First-principles data

Compound; Space group; System; Method; Remark; Result; measured
Cd3ZnS2Te2; Pmm2; neutral Cd vacancy (next to 4 Te), 32-atom cell; HSE06; doubtful: the moment doesn't fit the electron count, so bands are partly filled on this k-mesh; "calculated maximum gap around the Fermi energy 0.944 eV; calculated energy gap between occupied and unoccupied states 0.000 eV; total spin moment per cell 1.5 Bohr magnetons; max. atomic spin moment m_s 0.249 Bohr magnetons"; -
BiIn₃Se(100) surface; #11; 6.5 Å film; PBEsol; -; calculated E_g 0.00 eV; -
MoTe₂; #187; atomically thin sheet, 2 layers; HSE06; doubtful; CBM effective mass 0.46 m0; -
Al₃PAsSb; #20; -; LDA; -; calculated E_g 1.15 eV; -
In₂Sc₆N(111) surface; #225; 20.6 Å film; HSE06; -; E_vac − E_F 3.93 eV; -
MgTiO3; P-1; (100) surface, 10.0 Å film; r2SCAN+D3(BJ); -; E_vac − E_VBM 5.85 eV; -
Pb₆S₂Se₃Te; #6; Ag_Pb (site 5 of 6), 1 in 12; r²SCAN; -; "lattice constant a 7.415 Å; unit-cell edge length b 4.334 Å; c-axis length 10.68 Å; average distance from the dopant site to its 6 nearest neighbors 2.983 Å; atomic volume change ΔΩ/Ω_0 -2.465 %"; -
NiCo₂Ir; -; (112̄0)-cut slab, about 8 Å thick, with Pt for the outermost Co; TM; doubtful: the cells may differ in a second way, such as a distortion that only some of them made, so their differences needn't come from the stated change; E_vac − E_F 4.83 eV; -
tetradymite-type Sb₂SeTe₂; #166; W_Sb, 1 in 14; HISS; -; "calculated maximum gap around the Fermi energy 0.418 eV; calculated energy gap between occupied and unoccupied states 0.418 eV; total spin moment per cell 3 Bohr magnetons; max. atomic spin moment m_s 1.971 Bohr magnetons"; undoped Sb2SeTe2 (R-3m): band gap 0.34 eV (296 K, optical transmission)
PdY₂Ge(010) surface; #38; 7.7 Å film; WC; -; E_vac − E_F 2.74 eV; -
Ta9Zn2Pd25; Cm; close pair; rev-vdW-DF2; doubtful: it includes the strain energy of another functional's geometry; defect–defect interaction energy (negative if attractive) 0.455 eV; -
Zr; Fm-3m; (110) surface, 4.7 Å film; EAM (force field); -; surface energy γ 1.62 J m⁻²; Zr (α (hcp), P63/mmc): mean surface energy 1.9 J/m²
NiPdCoFe; #99; neutral Va_Ni, 32-atom cell; r²SCAN; -; "mean density of states in a window of roughly ±0.4 eV centred on E_F 0.771 states/eV per atom; spin polarisation of the electronic states near the Fermi level -62.93 %; total spin moment per cell 46.91 Bohr magnetons; max. atomic spin moment m_s 3.034 Bohr magnetons"; -
Mo₂Ta₂CN(112̄0) surface; #164; 9.3 Å film; r2SCAN+SOC; -; mean density of states in a window of roughly ±0.2 eV centred on E_F 0.563 states/eV per atom; -
Al₃PtCo₂Zr₃; #189; Ru_Co, 1 in 6; PBEsol; -; ΔE_sub -0.10 eV; -
Ni₃PtSi₄; #11; Zn_Si (next to 6 Ni and 2 Si), 1 in 16; vdW-DF-cx; doubtful: it includes the strain energy of another functional's geometry; ΔE_sub 0.33 eV; -